Calculated properties

| crystal | space group | measured | method | remark | result |
|---|---|---|---|---|---|
| Fr₂ZnF₄ | #139 | - | HSE06 | - | calculated min. direct gap 7.13 eV; calculated SOC-corrected band gap 6.33 eV; calculated SOC-corrected minimum direct gap 6.64 eV |
| C₁₂H₁₆Cu₃N₁₆O₂ | #12 | - | HSE06 | - | calculated min. direct gap 2.53 eV |
| Cs₂KPmCl₆ | #14 | - | HSE06 | 4f levels left out | calculated min. direct gap 6.65 eV |
| Li₅NpO₆ | #12 | - | HSE06 | - | calculated min. direct gap 2.97 eV; calculated SOC-corrected band gap 2.74 eV; calculated SOC-corrected minimum direct gap 2.75 eV |
| Ag₂HfF₆ | #189 | - | GW (G₀W₀@r2SCAN) | - | calculated min. direct gap 5.77 eV; renormalisation factor Z at the valence-band maximum 0.80; quasiparticle residue at the bottom of the conduction band 0.85; calculated SOC-corrected band gap 5.54 eV; calculated SOC-corrected minimum direct gap 5.57 eV |
| CsWH₂Cl₈ | #2 | - | HSE06 | - | calculated min. direct gap 1.47 eV |
| RbCaYBr6 | P-31c | - | HSE06 | - | calculated min. direct gap 5.82 eV; calculated SOC-corrected band gap 5.71 eV |
| Li₂AgF₆ | #136 | - | HSE06 | - | calculated min. direct gap 2.11 eV |
| Rb₂CuBr₂Cl₂ | #64 | optical gap 1.88 eV (powder, called the band gap by the source) | HSE06 | - | calculated min. direct gap 2.37 eV |
| RbBeCl₃ | #12 | - | HSE06 | - | calculated min. direct gap 7.34 eV; calculated SOC-corrected band gap 7.26 eV |
| Rb₂NaAlH₆ | #225 | - | r2SCAN | - | calculated min. direct gap 3.28 eV |
| C₂H₁₀F₁₀N₂Np₂ | #15 | - | HSE06 | - | calculated min. direct gap 3.82 eV |
| Ga₂SbSe₄ | #126 | - | HSE06 | - | calculated min. direct gap 2.48 eV; calculated SOC-corrected band gap 2.34 eV; calculated SOC-corrected minimum direct gap 2.42 eV |
| AsPO₅ | #15 | - | HSE06 | - | calculated min. direct gap 4.80 eV; calculated SOC-corrected band gap 4.80 eV |
| Ag(NO₃)₂ | #14 | - | HSE06 | - | calculated min. direct gap 2.15 eV |
| Na₂CoCl₄ | #62 | - | HSE06 | - | calculated min. direct gap 4.71 eV |
| TlDyIn₂Cl₆ | #146 | - | HSE06 | 4f levels left out | calculated min. direct gap 3.88 eV; calculated SOC-corrected band gap 3.61 eV; calculated SOC-corrected minimum direct gap 3.72 eV |
| Ba₆SbP₂I₃ | #12 | - | r2SCAN+rVV10 | - | calculated min. direct gap 1.34 eV; calculated SOC-corrected band gap 1.26 eV |
| CsNdS₂ | #194 | - | HSE06 | 4f levels left out | calculated min. direct gap 3.50 eV |
| AgTa₃O₈ | #14 | - | HSE06 | - | calculated min. direct gap 3.88 eV; calculated SOC-corrected band gap 3.71 eV; calculated SOC-corrected minimum direct gap 3.79 eV |
| NaLi2LaCl6 | R3 | - | HSE06 | - | calculated min. direct gap 6.59 eV; calculated SOC-corrected band gap 6.47 eV; calculated SOC-corrected minimum direct gap 6.57 eV |
| K3Li(SeO3)2 | P-3m1 | - | r2SCAN | - | calculated min. direct gap 4.64 eV |
| C₉H₂₄CoNP₂S | #2 | - | HSE06 | - | calculated min. direct gap 4.17 eV; calculated SOC-corrected band gap 4.10 eV |
| RbHoCdBr₆ | #163 | - | HSE06 | 4f levels left out | calculated min. direct gap 4.68 eV |
| K₂PaOsO₆ | #225 | - | HSE06 | - | calculated min. direct gap 2.18 eV |
| Gd2GaSbO7 | Imma | - | HSE06 | - | calculated min. direct gap 4.23 eV; calculated SOC-corrected band gap 4.23 eV |
| NaGeNbO₅ | #15 | - | HSE06 | - | calculated min. direct gap 4.47 eV; calculated SOC-corrected band gap 4.47 eV |
| K3Ca2TcO6 | C2/m | - | HSE06 | - | calculated min. direct gap 1.77 eV |
| Tl₂PbZrS₄ | #15 | - | HSE06 | - | calculated min. direct gap 2.29 eV; calculated SOC-corrected band gap 1.19 eV; calculated SOC-corrected minimum direct gap 2.18 eV |
| PbCeV₂O₈ | #119 | - | HSE06 | - | calculated min. direct gap 1.75 eV; calculated SOC-corrected band gap 1.52 eV; calculated SOC-corrected minimum direct gap 1.56 eV |
| KInP₂S₇ | #5 | - | HSE06 | - | calculated min. direct gap 3.20 eV; calculated SOC-corrected band gap 3.20 eV |
| C8H8FNO | Cc | - | HSE06 | - | calculated min. direct gap 4.54 eV; calculated SOC-corrected band gap 4.02 eV |